Calculated properties

| crystal | symmetry | method | V/N [Å3/atom] | lab value |
|---|---|---|---|---|
| A15 SnZr3 | - | DFT-r2SCAN | 22.4 | volume 22.31 Å³/atom (diffraction) |
| M-type lutetium orthotantalate | - | DFT-r2SCAN | 11.8 | LuTaO4 (P2/c): volume 11.92 Å³/atom (diffraction) |
| arsenopyrite-type rhodium diphosphide | P2_1/c, No. 14 | DFT-HSE06 | 14.8 | - |
| hexagonal Pd5Sr | P6/mmm, No. 191 | vdW-DF-cx | 18.2 | volume 18.37 Å³/atom (diffraction) |
| monoclinic MnAsO4·H2O | C2/c, No. 15 | r2SCAN+U | 10.7 | volume 9.94 Å³/atom (4 K, diffraction) |
| monoclinic Os3Y2B5 | C2, No. 5 | DFT-r2SCAN | 13.7 | - |
| rhombohedral ThB2C | R-3m, No. 166 | DFT-r2SCAN | 12.4 | - |
| orthorhombic MoVAlO7 | Pnma, No. 62 | r2SCAN+U | 14.0 | volume 13.97 Å³/atom (293 K, diffraction) |